Simulation summary

two-layer pseudowollastonite (calcium metasilicate), ε_[001] = +1.2%, uniaxial
functional: vdW-DF3-opt2
calculated energy band gap: 4.7 eV

RbZnSb (P-6m2)
functional: TASK
calculated energy band gap: 1.4 eV

NaKH2 (R3m)
functional: DD-RSH-CAM
calculated energy band gap: 5.5 eV

cubic rubidium hexaiodotellurate
functional: GGA-PBEsol
calculated energy band gap: 1.1 eV
measured: Rb2TeI6 (P4/mnc): optical gap = 1.43 eV (optical)

Cu2SiS2Se (Imm2)
functional: HSE
calculated energy band gap: 1.3 eV

BaRh2P2 (I4/mmm)
functional: GGA-PBEsol
calculated energy band gap: 0.0 eV
measured: band gap = 0 eV (a metal, no gap)

TlNbOBr4 (C2), under an applied pressure of 3 GPa
functional: LDA
calculated energy band gap: 0.7 eV

ZrMnZn4 (F-43m)
functional: GGA-PBEsol
calculated energy band gap: 0.0 eV

cadmium metatantalate (Imm2)
functional: GGA-PBEsol
calculated energy band gap: 2.7 eV

Zr3SnO (Pm-3m)
functional: HISS
calculated energy band gap: 0.0 eV

chalcopyrite copper indium sulfide, under biaxial strain of +3% in the (001) plane, other dimensions fixed
functional: N12-SX
calculated energy band gap: 1.2 eV
measured: unstrained CuInS2 (chalcopyrite, I-42d): band gap = 1.53 eV (300 K)

Ti3MoCu2 (P4/mmm)
functional: HSE
calculated energy band gap: 0.0 eV

HfTi4Mn (C2/m)
functional: GGA-PBEsol
calculated energy band gap: 0.0 eV

Cd4MgZnSe5Te (Cm)
functional: r2SCAN+D3(BJ)
calculated energy band gap: 1.3 eV

BaCu2InS4 (I222)
functional: HSE
calculated energy band gap: 0.0 eV

molybdenum dinitride (P6_3/mmc)
functional: HSE
calculated energy band gap: 1.6 eV

Ge2BiSbSe5 (Cm), -1% uniaxial strain along [100]
functional: GW (G0W0@HSE06)
calculated energy band gap: 0.3 eV

VMnIrNi (Pmmm)
functional: PBEsol+DMFT
calculated energy band gap: 0.0 eV

KRbZnSe2 (Ima2)
functional: LDA
calculated energy band gap: 2.1 eV

delafossite copper gallium oxide (R-3m)
functional: TASK
calculated energy band gap: 1.8 eV
measured: band gap = 2.55 eV (powder, optical absorption)

magnesium metasilicate (Ibam), under +2.25% shear between [001] and [010]
functional: optB88-vdW
calculated energy band gap: 4.3 eV
measured: unstrained MgSiO3 (enstatite, Pbca): band gap = 8.8 eV (300 K, normal-incidence specular reflectance)

CaRh2GaSi (I4mm), under an applied pressure of 5 GPa
functional: HISS+SOC
calculated energy band gap: 0.0 eV

magnesium oxide
functional: HLE17
calculated energy band gap: 5.6 eV
measured: band gap = 7.8 eV (rock-salt, approximate)

SrNbP2O8 (C2/m)
functional: HISS
remark: doubtful: a missing or small moment may come from starting with too little spin, or none
calculated energy band gap: 0.0 eV